[CHGNet 0.3.0+D3(BJ) (machine-learned potential)] Ga2AlN3 [P3m1], at 16 GPa: average volume per atom = 10.3 Å³ per atom
[DFT (PBE)] ruthenium [Fm-3m]: average volume per atom = 13.8 Å³ per atom [experiment: Ru (P63/mmc): volume 13.55 Å³/atom (diffraction)]
[vdW-DF-C09] Cs2FI [P4/mbm]: average volume per atom = 37.4 Å³ per atom
[r2SCAN meta-GGA] Ru2Rh [Cmcm], -0.8% uniaxial strain along [100]: average volume per atom = 13.5 Å³ per atom
[PBE+D3(BJ)] VPtTe4 [P2/m], -1.5% biaxial strain in the (100) plane: average volume per atom = 24.3 Å³ per atom
[PET-OMat-S (machine-learned potential)] InGaN2 [R3m], +0.5% uniaxial strain along [0001]: average volume per atom = 13.9 Å³ per atom
[SevenNet-l3i5 (machine-learned potential)] YScIn2N4 [P-1]: average volume per atom = 13.1 Å³ per atom
[DFT (PBEsol)] SrGeCO [R3m]: average volume per atom = 18.2 Å³ per atom